AlYSc2Si4O14 (C2) | r2SCAN0 | computed band gap E_g: 7.38 eV
ZnAsS (Pnma) | DFT-LDA | computed band gap E_g: 0.00 eV
Cd2Zn2SeS3 (Fmm2) | PBE0@PBE | computed band gap E_g: 2.78 eV
PbSrBr2I2 (C2/m), ultrathin sheet, 2-layer | HSE06@PBE | computed band gap E_g: 3.54 eV
hexagonal Na3Sb (P63/mmc) | HSE06@PBE | computed band gap E_g: 1.02 eV; vs expt.: band gap = 1.1 eV (hexagonal, Na3As type, n-type)
Co2NiCu2 (Immm), (001) surface, 18.6 Å film | r²SCAN | computed band gap E_g: 0.00 eV
PdK2H4 (I4/mmm) | HSEsol | computed band gap E_g: 3.86 eV
hexagonal-diamond germanium (P6_3/mmc), (11-20)-oriented surface, H-passivated thin film, t = 6.1 Å | HSE | computed band gap E_g: 2.60 eV
GaInSe2 (P3m1), ultrathin sheet, 4-layer | HSE | computed band gap E_g: 1.33 eV
Sn (elemental tin) (Imma), (1 0 0)-oriented surface, film thickness 5.8 Å | GGA-PBEsol | computed band gap E_g: 0.00 eV; vs expt.: bulk Sn (Fd-3m): band gap = 0 eV (at an unstated temperature)
AlGaN2 (P-4m2), (1 0 0)-oriented surface, film thickness 7.9 Å | PBE0@PBE | computed band gap E_g: 3.84 eV
HfTiO4 (hafnium titanate) (C2/m) | HSE | computed band gap E_g: 4.27 eV; vs expt.: HfTiO4 (orthorhombic, Pbcn): optical gap = 3.42 eV (nanostructure, nanocrystalline sputtered film, allowed indirect transition, optical transmission)
CuInTe2 (I-42d) | r²SCAN | computed band gap E_g: 0.28 eV; vs expt.: band gap = 0.96 eV (chalcopyrite, 300 K)
WTaTe4, ultrathin sheet | GGA-PBEsol | computed band gap E_g: 0.00 eV
In2SeS (P21/m), sheet, 1 layer | HSE06@PBE | computed band gap E_g: 2.59 eV
BaSrTi2O6 (BST 50/50) (Fm-3m) | GW (G0W0@PBE) | computed band gap E_g: 3.15 eV; vs expt.: Ba0.5Sr0.5TiO3 (alloy, Pm-3m): optical gap = 3.05 eV (film, spin-coated at 5500 rpm on Si, annealed at 850 C, Tauc plot from reflectance)
LiH2OCl (Cmcm) | HSE06@PBE | computed band gap E_g: 7.08 eV
double perovskite TaLa2LiO6, (0 1 0)-oriented surface, film thickness 5.8 Å | HSE06@PBE | computed band gap E_g: 4.77 eV
CrCsS2 (R-3m) | GGA-PBEsol | computed band gap E_g: 0.65 eV
BiSbSeTe2, ultrathin sheet | HSEsol | computed band gap E_g: 1.11 eV
AlInCu2O4 (P-3m1), (10-10)-oriented surface, film thickness 10.6 Å | r²SCAN | computed band gap E_g: 0.66 eV
rock-salt caesium chloride (Fm-3m), (0 0 1)-oriented surface, film thickness 10.3 Å | HSE | computed band gap E_g: 5.82 eV; vs expt.: bulk CsCl (Pm-3m): band gap = 8.2 eV
GaIn2As3 (I-4m2) | HSE03 | computed band gap E_g: 0.46 eV
MgB2H8 (P4_2nm) | mBJ | computed band gap E_g: 8.16 eV